First-principles data

Q: What does HSE12s give for quaternary Heusler CrFeCoGe (F-43m) ((001) biaxial strain, ε = -1.6%)?
A: The total magnetic moment per atom is 1.5 μB per atom.
When unstrained CrFeCoGe (F-43m) is measured, the saturation moment per atom is 0.7625 μB (polycrystal, 1.8 K, VSM).